r2SCAN+rVV10 run on tetradymite Bi2Te2S finished: computed Eg^dir = 0.550 eV [measured: band gap = 0.22 eV (polycrystal, from the Seebeck coefficient against temperature)]
LDA run on quartz (SiO2) (P3221), (0001) face, film 5.5 angstroms in thickness finished: computed Eg^dir = 3.694 eV [measured: bulk SiO2 (P42/mnm): optical gap = 8.75 eV (single crystal, 290 K, optical absorption threshold)]
optB88-vdW run on 2H-Si0.5Ge0.5 (10-10), H-terminated 6.8 Å slab finished: computed Eg^dir = 1.238 eV
PBE run on ordered Mg0.5Zn0.5Te (Pmn21) finished: computed Eg^dir = 1.603 eV
GLLB-SC run on GeSi2 (001) (C2/c), H-terminated 16.2 Å slab finished: computed Eg^dir = 1.179 eV
r2SCAN+rVV10 run on WMo2S3Se3 (Cm), sheet, 1 layer finished: computed Eg^dir = 1.806 eV
HSE06@PBE run on ordered W0.5Mo0.5Te2 (Pmma) finished: computed Eg^dir = 1.272 eV
rev-vdW-DF2 run on MgP2SnS6 (C2), ultrathin sheet, number of layers: 1 finished: computed Eg^dir = 2.397 eV